Q: What does DFT (r2SCAN) give for rock salt NaBr (Fm-3m)?
A: The atomic volume is 26 Å3/atom.
Measurements on it find a volume of 26.64 Å³/atom (diffraction).

Q: What does DFT (PBE) give for TiVSn (P-3m1)?
A: The atomic volume is 18 Å3/atom.

Q: What does DFT (r2SCAN) give for KCo4Se4 (Cmmm)?
A: The atomic volume is 23 Å3/atom.

Q: What does r2SCAN+rVV10 give for CuVN2 (I-42d)?
A: The atomic volume is 11 Å3/atom.

Task: estimate the DFT (r2SCAN) result for Na3AlZrBr10 (R3m).
Answer: atomic volume 35 Å3/atom

Q: What does DFT (PBEsol) give for SmMnCoSi2 (I-4m2)?
A: The atomic volume is 15 Å3/atom.

Task: estimate the DFT (r2SCAN) result for Rb2CaMgH6 (Fm-3m).
Answer: atomic volume 16 Å3/atom

Task: estimate the r2SCAN+U result for Na2Fe5F12 (P-1).
Answer: atomic volume 14 Å3/atom